Compound, Space group, System, experimental value, Functional, Remark, Cell volume per atom [Å3/atom]
4H-tin disulfide, -, -, -, PET-MAD-S 1.6+D3(BJ) (machine-learned potential), -, 22.9
CuSn2, No. 225, -, -, SevenNet-0 (machine-learned potential), -, 23.2
GdFe2Si2, No. 139, -, -, HSE06, doubtful, 15.2
Na2LiRhH6, P-3m1, -, -, PBEsol, -, 11.4
titanium trisulfide (TiS3), No. 63, ε_biax = +0.75% in the (010) plane, "unstrained TiS3 (P21/m): volume = 18.12 Å³/atom (293 K, diffraction)", rVV10, -, 19.5
HfTi3CN2, No. 44, -, -, r2SCAN+SOC, -, 11.8
mercurous fluoride (HgF), No. 139, pressure: 2 GPa, HgF (I4/mmm) at ambient pressure: volume = 18.25 Å³/atom (diffraction), rVV10, -, 18.1
CaN2Cl2, No. 12, -, -, vdW-DF-cx, -, 25.7